[LDA] CsN₃ (caesium azide) in No. 123: cell volume per atom = 20.2 Å3/atom
[HSE12s+SOC] TlBa₂SbO₆ in No. 87, at 4 GPa: cell volume per atom = 14.1 Å3/atom
[r²SCAN] RbCs₃HFBr₂ in No. 6: cell volume per atom = 36.7 Å3/atom
[r²SCAN] AlCoRhZr in No. 216 (remark: not the ground state): cell volume per atom = 14.9 Å3/atom
[LDA] CsPdCl3 in C2/m: cell volume per atom = 28.8 Å3/atom
[GGA-PBEsol] 2H-Si₀.₅Ge₀.₅: cell volume per atom = 21.2 Å3/atom
[GGA-PBEsol] pyrite-type zinc dioxide, +1% biaxial strain in the (110) plane: cell volume per atom = 9.7 Å3/atom
[GGA-PBEsol] trigonal AgC2N3 in P3121 (remark: doubtful: two programs disagree under PBEsol): cell volume per atom = 14.5 Å3/atom; vs experimental value: AgC2N3 (Pnma): volume 14.53 Å³/atom (diffraction)
[r²SCAN] fluorite-type Sn₂Pt: cell volume per atom = 22.6 Å3/atom; vs experimental value: volume 22.19 Å³/atom (diffraction)
[r²SCAN] ordered WGe₀.₂₅Si₁.₇₅ in No. 25: cell volume per atom = 13.6 Å3/atom
[r²SCAN] Pb5STe4 in R3m: cell volume per atom = 43.4 Å3/atom
[rigid-ion Morse (force field)] ZnSc₂O₄ in No. 160, at 12 GPa: cell volume per atom = 11.6 Å3/atom